HoNiO3 (Pnma): theory against experiment

### Volume
| source | value | notes |
|---|---|---|
| GGA-PBE | 10.67 Å³/atom | calculated |
| PBE+U | 10.86 Å³/atom | calculated |
| r²SCAN | 10.36 Å³/atom | calculated |
| r²SCAN+U | 10.47 Å³/atom | calculated |
| measured | 10.60 Å³/atom | diffraction |